First-principles data

crystal, symmetry, system, functional, remark, result, measured
Hf3TiS8, "P-4m2, #115", at the lattice parameters of Hf3ZrS8, vdW-DF-C09, -, hole mass (harmonic mean over directions) 0.298 m_e, -
VCoSi, "Amm2, #38", (001) in-plane biaxial strain of +3%, GGA-PBEsol, -, longest distance from Co to its first shell of neighbours 2.731 Å; strain normal to the (001) plane -1.904 %, -
YSbO4, "I41/amd, #141", -, MACE-MPA-0 (machine-learned potential), -, shear modulus (Hill average) 46.64 GPa; Young's modulus (Hill average) 123.5 GPa; elastic constant C11 189.7 GPa; elastic constant C12 55.32 GPa; elastic constant C13 82.26 GPa; elastic constant C33 253.0 GPa, -
Zn2V2SiO7, "P-421m, #113", -, PBE+U, -, lattice constant a 7.791 Å; lattice constant c 5.258 Å, -
Ti4CdSnC2, "P-6m2, #187", -, WC, -, density of states within about 0.2 eV of the Fermi level 0.400 states/eV per atom, -
In2PSb, "P3m1, #156", -, r²SCAN, -, volume 30.3 Å³ per atom, -
Ta5C2N3, "R-3m, #166", -, PET-OMat-S (machine-learned potential), -, formation energy -0.80 eV per atom, -
hcp iron, "P63/mmc, #194", (10-10) in-plane biaxial strain of +0.75%, GGA-PBEsol, doubtful, computed band gap 0.00 eV, "unstrained Fe (Im-3m): band gap = 0 eV (a metal, no gap)"
BaCd2P2, "P-3m1, #164", -, MACE-MPA-0 (machine-learned potential), -, volume 26.2 Å³ per atom, -
In2AlN3, P3m1, -, HSE, -, computed smallest direct gap 1.384 eV, -
BAl5N6, "R3, #146", -, SevenNet-l3i5 (machine-learned potential), -, volume 9.8 Å³ per atom, -
lead scandium tantalate, "P4/mmm, #123", -, r²SCAN, doubtful, hole mass (harmonic mean over directions) 0.518 m_e, -
Mg2Sn3O5, "I-4m2, #119", -, GGA-PBEsol, -, volume 16.3 Å³ per atom, -
Hf2Ti3Mo3N8, "Pm, #6", +1.5% uniaxial strain parallel to [001], GGA-PBE, -, "density of states within about 0.4 eV of the Fermi level 0.363 states/eV per atom; energy relative to the unstrained cell 2.042 meV/atom; uniaxial stress, positive in tension 4.068 GPa", -
WMoNi5Ir, "Amm2, #38", at the lattice parameters of WMoRu5Ir, SCAN, -, density of states within about 0.2 eV of the Fermi level 0.954 states/eV per atom, -
cadmium chloride, "R-3m, #166", -, r2SCAN+D3(BJ), -, computed band gap 4.11 eV, "band gap = 6.4 eV (single crystal, near-normal-incidence reflectance)"